La3CoInS7 (P63): theory against experiment

Volume. Measurements give 23.24 Å³/atom (173 K, diffraction). Calculations give 23.64 Å³/atom with r²SCAN.